Computed values

compound & symmetry & system & expt. & theory & remark & result \\
\hline
HgK$_{2}$O$_{2}$ & I4/mmm & - & - & DFT (PBEsol) & - & bulk modulus 32 GPa \\
α-Hf & - & at 3 GPa & Hf (hexagonal, P63/mmc) at ambient pressure: density 13.31 g/cm³ (298 K); Hf (α, hcp, P63/mmc) at ambient pressure: a = 3.206, c = 5.087 Å (298 K) & DFT (PBEsol) & - & lattice constant a 3.128 Å; lattice constant c 4.958 Å; density 14.11 g/cm³; mean distance to the nearest neighbour 3.067 Å; shortest distance from Hf to its first shell of neighbours 3.067 Å; longest distance from Hf to its first shell of neighbours 3.128 Å \\
B$_{2}$NP & Cm & +1.5% uniaxial strain along [010] & - & r2SCAN+D3(BJ) & - & lattice constant a 5.727 Å; lattice constant b 2.799 Å; lattice constant c 4.944 Å; density 2.851 g/cm³; mean distance to the nearest neighbour 1.623 Å; shortest distance from N to its first shell of neighbours 1.532 Å \\
ordered SrMo$_{0.5}$W$_{0.5}$O$_{4}$ & I$\bar{4}$ & - & - & DFT (PBEsol) & - & hole mass (harmonic mean over directions) 2.427 m_e; shear modulus (Hill average) 32.97 GPa; Young's modulus (Hill average) 85.78 GPa; highest zone-centre vibration of the computed cell 913.5 cm⁻¹; energy of mixing from SrMoO4 and SrWO4 in the I41/a structure 0.171 meV/atom; Poisson's ratio (Hill average) 0.301 \\
ordered Rb$_{0.75}$K$_{0.25}$F & Pm$\bar{3}$m & - & - & DFT (PBEsol) & doubtful & hole mass (harmonic mean over directions) 2.507 m_e \\
AlB2-type YB$_{2}$ & P6/mmm & -1.2% biaxial strain in the (0001) plane & unstrained YB2 (P6/mmm): resistivity 39 μΩ cm (single crystal, in the basal plane, 293 K), resistivity 39 μΩ cm (300 K) & r2SCAN meta-GGA & - & resistivity from phonons at 300 K (in the basal plane) 13.08 μΩ cm; resistivity from phonons at 300 K (along c) 15.11 μΩ cm; electron-phonon coupling constant λ 0.415; electrons' mean free path at 300 K 10.03 nm \\
YNaS$_{2}$ & R$\bar{3}$m & - & YNaS2 (R-3m): optical gap 4.01 eV (at room temperature, from photoluminescence excitation spectra, on an Eu-doped single crystal) & DFT-LDA & - & calculated band gap 2.01 eV \\
zinc-blende CdS & F-43m & - & CdS (P63mc): electron mass 0.2 m_e (300 K) & DFT (PBEsol) & - & mean electron mass 0.11 m_e \\